| crystal | space group | system | theory | remark | result | experiment |
|---|---|---|---|---|---|---|
| KCaWReO₈ | No. 88 | - | r2SCAN meta-GGA | - | ΔHf -2.43 eV atom⁻¹ | - |
| BaLa₂Sc₂O₇ | No. 136 | temperature: 300 | Boltzmann equation in PET-MAD, on a structure that the potential relaxed and DFT didn't | - | fractional contribution of the wave-like channel to κph at T = 300 K from the BTE using a machine-learning potential (MLP) 25.49 %; Γ_4ph/Γ_total of heat-carrying modes (300 K, BTE, ML potential) 3.6 %; phonon mean free path at 50% cumulative lattice thermal conductivity at 300 K (BTE, machine-learning potential) 24.9 nm; 300 K lattice thermal conductivity (LTC) along a from the Peierls–Boltzmann equation using a machine-learned potential 3.05 W/(m·K); κ_lat along the b axis at 300 K from the phonon Boltzmann equation with a machine-learned potential 3.05 W/(m·K); phonon thermal conductivity along the c axis at 300 K from the BTE with an ML potential 3.21 W/(m·K) | - |
| anatase titanium dioxide | - | temperature: 300 | r2SCAN meta-GGA | - | κL along c at 300 K (r2SCAN-BTE) 5.79 W/(m·K) | TiO2 (I41/amd): thermal conductivity 4.3 W/(m K) (film, 345 nm, along c, 295 K, time-domain thermoreflectance) |
| GeICl | No. 62 | - | rev-vdW-DF2 | - | net magnetization 0.00 μ_B/atom | - |
| LiAlAs₂ | No. 29 | (100) surface plane | r2SCAN meta-GGA | - | ionization energy 4.73 eV | - |
| Li₄SiSb₃ | No. 229 | (310) surface plane | r2SCAN meta-GGA | perhaps lowered by a distortion | specific surface energy 0.07 J/m^2 | - |
| Zn₃Sn₂Te₅ | No. 8 | - | r2SCAN+rVV10 | - | theoretical density 5.87 g/cc; cohesive energy Ec 2.77 eV atom⁻¹ | - |
| HgCd3Sb3As2P3 | P1 | - | perturbation theory (r2SCAN) | - | electronic contribution to the dielectric constant as entered in AMSET 14.7 | - |
| LiBiO₃ (lithium bismuthate) | No. 148 | - | G0W0 with spin-orbit coupling | - | theoretical band-gap energy 2.96 eV | LiBiO3 (Pccn): optical gap 1.63 eV (diffuse reflectance) |
| Ag₃CuZnBeSi₂Se₇S | No. 1 | - | HSE06 with spin-orbit coupling, on the junction's k-mesh | - | theoretical SOC-included band gap of the junction's host crystal 2.30 eV | - |
| Zr₁₀Al₉C₁₆ | No. 194 | gap: HSE06 | r2SCAN, with independent particles | - | layer thickness d (OD = 3, λ = 193 nm) 51 nm; real part of the film's complex refractive index at 193 nm 2.54; imaginary refractive index k of the film at 193 nm 2.02 | - |
| Na₃Ca₄(N₃)₃F₈ | No. 12 | - | r2SCANh | - | net magnetization 0.00 μ_B/atom | - |